DFT results

ye'elimite (calcium sulfoaluminate) in I-43m by HSE06 → calculated minimum direct band gap 6.56 eV, calculated band gap with SOC 6.46 eV
NaAgF4 in I4/mcm by HSE06 → calculated minimum direct band gap 3.54 eV, calculated band gap with SOC 3.44 eV
LiAlSe2 in Pna21 by HSE06 → calculated minimum direct band gap 4.17 eV, calculated band gap with SOC 4.05 eV, calculated lowest direct energy gap with spin–orbit effects 4.05 eV; vs experimental value: band gap 3.6 eV (powder, optical band gap)
C<sub>13</sub>H<sub>15</sub>N<sub>3</sub>O<sub>2</sub> in P2<sub>1</sub>/m by HSE06 → calculated minimum direct band gap 2.71 eV, calculated band gap with SOC 2.71 eV
SrThN2 in P63/mmc by HSE06 → calculated minimum direct band gap 1.99 eV, calculated band gap with SOC 1.72 eV, calculated lowest direct energy gap with spin–orbit effects 1.74 eV
Tb<sub>3</sub>CuGeSe<sub>7</sub> in P6<sub>3</sub> by r2SCAN (remark: 4f levels left out) → calculated minimum direct band gap 1.50 eV
SrAuSbTe<sub>3</sub> in P2<sub>1</sub>/m by HSE06 → calculated minimum direct band gap 0.99 eV, calculated band gap with SOC 0.65 eV, calculated lowest direct energy gap with spin–orbit effects 0.81 eV
C17H16N4 in Pc by HSE06 → calculated minimum direct band gap 1.86 eV, calculated band gap with SOC 1.80 eV
InSiPo in R-3m by HSE06 → calculated minimum direct band gap 0.49 eV, calculated band gap with SOC 0.00 eV
SrV<sub>2</sub>O<sub>5</sub> in Pmmn by HSE06 → calculated minimum direct band gap 3.33 eV
Ba<sub>4</sub>As<sub>2</sub>S in I-42d by HSE06 → calculated minimum direct band gap 1.79 eV, calculated band gap with SOC 1.72 eV
AgMgVCl<sub>6</sub> in P-31c by HSE06 → calculated minimum direct band gap 2.63 eV